First-principles data

With OFR2, we obtain for the (100) facet of AuCu2Zn (space group I-4m2) (9.4 Å thick layer) a work function φ of 4.50 eV.
Calculations on a (001) film of Mg2Pd4Sn3 (about 9 Å thick ({0001} on the underlying hexagonal axes), with Pb for the outermost Sn) with hybrid DFT (HSE06) yield a work function φ of 4.38 eV.
Calculations on the (110) facet of Fe2Ni3Cu (space group P4/mmm) (7.0 Å thick layer) with DFT (r2SCAN) yield a work function φ of 4.64 eV.
With DFT (LDA), we obtain for the (110) facet of Nb3V (space group Fm-3m) (9.1 Å thick layer) (remark: doubtful: it includes the strain energy of another functional's geometry) a surface energy per unit area of 2.39 J m-2.
Calculations on Se_As (site 2 of 5) in InAl5As5Sb (space group Pm) (substituted fraction x = 1/20) with DFT (PBEsol) yield a substitutional energy of 0.26 eV.
With DFT (PBEsol), we obtain for the (001) facet of MnP-type FeAs (space group Pnma) (5.9 Å thick layer) (remark: not the ground state) a work function φ of 4.93 eV.
Calculations on Cd substituting for Ag (next to 8 Ag and 4 Au) in Au2Ag3 (space group I4/mmm) (1 in 15) with hybrid DFT (HSE06) yield a mean density of states in a window of roughly ±0.4 eV centred on EF of 0.220 states/eV per atom.
Calculations on Ni_Cr^0 in CrNi9Cu2 (space group P4/mmm) (relative to the pure elements, supercell of 48 atoms) with DFT (r2SCAN) yield a formation enthalpy of 0.09 eV.
With r2SCAN+rVV10, we obtain for V_In^0 (next to 12 Cu) in NiCu5In2 (space group P4/mmm) (supercell of 32 atoms) a mean density of states in a window of roughly ±0.4 eV centred on EF of 0.381 states/eV per atom.
With rigid-ion Morse (force field), we obtain for rutile SnO2 (space group P42/mnm) an average volume per atom of 12.0 Å³/atom. As measured, it has a volume of 11.92 Å³/atom (diffraction).
Calculations on the (11-20) surface of KCuCl2 (space group R-3m) (9.7 Å film) with DFT (PBEsol) yield a theoretical smallest valence-to-conduction band gap at the same k-point of 3.111 eV.
Calculations on ZrSn3Te8 (space group P2/m) with HSE06+D3(BJ) (remark: doubtful: it includes the strain energy of another functional's geometry) yield a formation energy from the elements of -0.30 eV/atom.
Calculations on the (100) surface of Pt2AgGa2 (space group P4/mbm) (3.7 Å film) with optB88-vdW (remark: doubtful: it includes the strain energy of another functional's geometry) yield a surface energy per unit area of 1.43 J m-2.
Calculations on Se_S^0 in Hg4SSe2Te (space group I-42m) (supercell of 32 atoms) with sX-LDA yield a theoretical energy gap between occupied and unoccupied states of 0.000 eV.
With r2SCAN+D3(BJ), we obtain for Ba2SrV3O9 (space group P-3m1) a mean density of states in a window of roughly ±0.4 eV centred on EF of 0.348 states/eV per atom, a spin polarization around the Fermi energy of 91.35 % and a largest local magnetic moment (spin contribution) of 0.928 μ_B.
With DFT (r2SCAN), we obtain for the (101) surface of Sr3Co2O4Cl2 (space group I4/mmm) (3.8 Å film) a mean nearest-neighbour distance of 2.287 Å, a film thickness (nucleus to nucleus) of 3.945 Å and a closest atom–atom distance of 1.902 Å.
Calculations on Ga_Zn in ZnTe (space group P6422) (substituted fraction x = 1/12) with hybrid DFT (HSE06) (remark: doubtful) yield a cell spin magnetic moment of 0.000 μ_B and a largest local magnetic moment (spin contribution) of 0.000 μ_B.
With hybrid DFT (HSE06), we obtain for the (010) surface of PtPd5 (space group C2/m) (4.1 Å film) a mean density of states in a window of roughly ±0.2 eV centred on EF of 1.282 states/eV per atom.
Calculations on ordered In0.25Al0.75P (space group Pmm2) with GFN1-xTB (tight binding) yield an isotropic shear modulus μ (Hill approximation) of 32.66 GPa, an E_Hill of 84.73 GPa, a polycrystalline Poisson's ratio ν (Hill average) of 0.297, an empirical Vickers hardness estimate of 4.932 GPa, a speed of sound (longitudinal, polycrystalline) of 6.217 km/s and a shear sound speed (polycrystalline) of 3.340 km/s.
Calculations on As14Au2Te19 (space group P1) (pair in the close arrangement) with hybrid DFT (HSE06) (remark: doubtful: it includes the strain energy of another functional's geometry) yield a defect–defect interaction energy (negative if attractive) of -0.441 eV.
With DFT (PBEsol), we obtain for the (10-11) surface of Rh2AgSn4 (space group R-3m) (7.3 Å film) a surface energy per unit area of 0.90 J m-2.
With DFT (PBEsol), we obtain for the (100) facet of ScRhCoSi2 (space group I-4m2) (7.7 Å thick layer) a surface energy per unit area of 2.32 J m-2.
With hybrid DFT (HSE06), we obtain for a (110)-oriented film of La3AuZn2 (roughly 8 Å in thickness, outermost Au sites occupied by Hg) a theoretical VBM–CBM gap of 0.00 eV.
With DFT (r2SCAN), we obtain for a neutral Au vacancy (site 2 of 3) in Y4Au3Zn (space group Pmm2) (32-atom cell) a mean density of states in a window of roughly ±0.4 eV centred on EF of 0.782 states/eV per atom.